First-principles data

VTaH (Cm) by PBEsol → DOS within ~0.2 eV of EF 0.623 states/eV per atom, average electron speed at the Fermi level 4.443 10⁵ m/s
SnBi2CaO6 (R-3) by RPBE → CBM effective mass 0.59 m_0
TaWSSe3 (P3m1) by optB88-vdW (remark: doubtful: it includes the strain energy of another functional's geometry) → heat of formation -0.76 eV per atom
Sc2InAlN4 (P4/mmm) by PET-OMAD-S (machine-learned potential) → second-order elastic constant C44 131.8 GPa, Poisson's ratio (Hill) 0.226, polycrystalline longitudinal elastic wave velocity vl 8.205 km s⁻¹, transverse acoustic velocity vT in polycrystalline form 4.881 km s⁻¹, Debye characteristic temperature from elastic data 724.4 K
ordered Ge0.25Si0.75 (P2/m), ε_biax = -2.4% in the (100) plane, all other strains zero by Tersoff (force field) → lowest zone-center optical phonon frequency (negative if imaginary) 136.6 cm^-1
stishovite (SiO2) (P42/mnm), under 6 GPa by PBE (remark: without LO-TO splitting) → highest Γ-point phonon frequency 932 cm^-1; vs lab value: SiO2 (rutile (stishovite), P42/mnm) at ambient pressure: highest zone-centre phonon 967 cm⁻¹ (Raman scattering)
FeNaRb4O4 (Pmmn) by r2SCAN → largest local spin magnetic moment μ_spin 3.940 Bohr magnetons
TiCoGe (P-62m) by PBE → net magnetic moment μ 0.08 μB per atom